Computed values

formula	symmetry	system	method	calculated smallest direct gap [eV]	measured
ordered CdSe0.5Te0.5	Pmn2_1	-	HSE06	1.280	-
ordered Hf0.5Ti0.5SiS4	I-4m2	-	TASK	1.446	-
titanite-type CaGe2O5	C2/c	-2% uniaxial strain along [010]	RS-DDH	5.797	-
hexagonal Mg3BN3	-	-0.8% biaxial strain in the (10-10) plane	AM05	1.393	-
half-Heusler LiZnAs	-	-	LDA	0.766	band gap = 1.51 eV (300 K, optical absorption edge)
CsRbH4N2	Pm	+1.5% biaxial strain in the (001) plane	PBEsol	1.960	-
Ba3SSe2	Immm	-	DSH	3.628	-
CdAlSbSe	R3m	-1.2% biaxial strain in the (0001) plane	PBEsol0	1.703	-
wolframite-type InVO4	P2/c	-3% biaxial strain in the (001) plane	HSE06	3.005	-
YInN2	I4_1/amd	on the lattice of ScInN2	MVS	2.785	-
BiAlSe3	R3m	-	HSE06+D3	1.490	-
AsSeCl	P3m1	-	HSE06+D3	1.880	-